Simulation summary

According to PBE, GeSi9C2 (space group P3m1) (+1.5% biaxial strain in the (0001) plane) has a density of states within about 0.4 eV of the Fermi level of 0.080 states/eV per atom, an energy relative to the unstrained cell of 4.286 meV/atom and a mean in-plane stress, positive in tension of 2.715 GPa.
According to PBEsol, AgPb3 (space group P63/mmc) has a density of states within about 0.2 eV of the Fermi level of 0.439 states/eV per atom.
At the PET-OMat-S (machine-learned potential) level, Ta2CoNiSi2 (space group R3m) shows a lowest optical phonon at the zone centre (negative if imaginary) of 105.2 cm⁻¹.
According to PBE, Sn3Ge3N8 (space group P-6) (+3% biaxial strain in the (0001) plane) has a volume of 15.4 Å³/atom.
At the r2SCAN level, Zn5S3SeTe (space group Imm2) shows a volume of 21.8 Å³/atom.
At the PBE+D3(BJ) level, TiPb2S4Se2 (space group P-3m1) shows a formation energy of -0.46 eV/atom.
Measurements on unstrained Sn (beta-Sn, body-centred tetragonal, I41/amd) find a highest zone-centre phonon of 125.1 cm⁻¹ (300 K, Raman scattering). At the PBEsol level, hexagonal diamond Sn (-1% (11-20) biaxial strain) (remark: without LO-TO splitting) shows a highest zone-center phonon of 191 cm-1.
At the LDA level, Hf5CN4 (space group R-3m) (+1.5% biaxial strain in (0001), no Poisson relaxation) shows a mean distance to the nearest neighbour of 2.258 Å, a shortest distance from C to its first shell of neighbours of 2.265 Å and a longest distance from C to its first shell of neighbours of 2.265 Å.
At the PBE level, ordered Mg0.5Zn0.5O (space group P3m1) (-0.75% (11-20) biaxial strain) shows an energy relative to the unstrained cell of 0.839 meV/atom and a mean in-plane stress, positive in tension of -1.280 GPa.
According to r2SCAN, BaSr3Al2Nb2O12 (space group I4mm) has a formation energy of -3.22 eV/atom.
According to PBE, tetragonal Pt2Si (-0.5% (001) biaxial strain) has a lowest optical phonon at the zone centre (negative if imaginary) of 130.0 cm⁻¹.
According to PBE, RuRh (space group C2/m) has a density of states within about 0.2 eV of the Fermi level of 1.184 states/eV per atom, a mean Fermi velocity of 4.973 10⁵ m/s, a Drude plasma energy (mean over directions) of 8.378 eV and a resistivity times mean free path, ρλ (mean over directions) of 4.197 10⁻¹⁶ Ω m².
At the PBEsol level, a 2D form of HfSeTe (remark: doubtful) shows a work function of 4.79 eV.
According to LDA, Ge4Sb3Br3 (space group P21/m) has a density of states within about 0.4 eV of the Fermi level of 0.428 states/eV per atom.
At the r2SCAN level, ZnO (space group P63mc) shows a volume of 11.9 Å³/atom.
At the PBE level, ordered GaP0.75As0.25 (space group Cm) ([010] axis strained uniaxially by -1.5%) shows a volume of 21.3 Å³/atom.